Within GGA-PBEsol, cubic LaH2 is found to have a resistivity at 300 K of 16.3 μΩ cm. In the lab, it shows a resistivity of 30 μΩ cm (295 K).
Within GGA-PBEsol, cubic NbC is found to have a resistivity at 300 K of 18.0 μΩ cm. When NbC (Fm-3m) is measured, the resistivity is 34 μΩ cm (NaCl type).
NiAs-type IrSn (P63/mmc) (+1.6% biaxial strain in the (0001) plane) was studied in GGA-PBEsol, where its resistivity at 300 K equals 10.1 μΩ cm.
Within r2SCAN meta-GGA, fcc Ca (Fm-3m) (+1.5% shear strain between [001] and [110]) is found to have a resistivity at 300 K of 5.9 μΩ cm. Experiment gives unstrained Ca (Fm-3m) a resistivity of 3.45 μΩ cm (298 K).
CaCuO2 (P4/mmm) (at 5 GPa) was studied in GGA-PBEsol, where its resistivity at 300 K equals 5.5 μΩ cm.
Ti3CdC (Pm-3m) was studied in r2SCAN meta-GGA, where its resistivity at 300 K equals 33.7 μΩ cm.
Within GGA-PBEsol, hexagonal TaB2 (remark: doubtful) is found to have a resistivity at 300 K of 9.5 μΩ cm. In experiments on TaB2 (P6/mmm), the resistivity is 37 μΩ cm (hexagonal).
hcp Mg (P63/mmc) (+1.5% biaxial strain in the (0001) plane) was studied in GGA-PBEsol, where its resistivity at 300 K equals 4.1 μΩ cm. When unstrained Mg (P63/mmc) is measured, the resistivity is 4.39 μΩ cm (polycrystal, 293 K, handbook value).
Within GGA-PBEsol, TaNbSi (P3m1) is found to have a resistivity at 300 K of 22.7 μΩ cm.
Within GGA-PBEsol, hcp Ag (P63/mmc) is found to have a resistivity at 300 K of 1.9 μΩ cm. When Ag (Fm-3m) is measured, the resistivity is 1.6 μΩ cm (300 K).
Within GGA-PBEsol, CuRu3Al2 (P-3m1) (fixed NbRu3Al2 cell) is found to have a resistivity at 300 K of 40.7 μΩ cm.
W2Ta (I4/mmm) was studied in GGA-PBEsol, where its resistivity at 300 K equals 3.6 μΩ cm.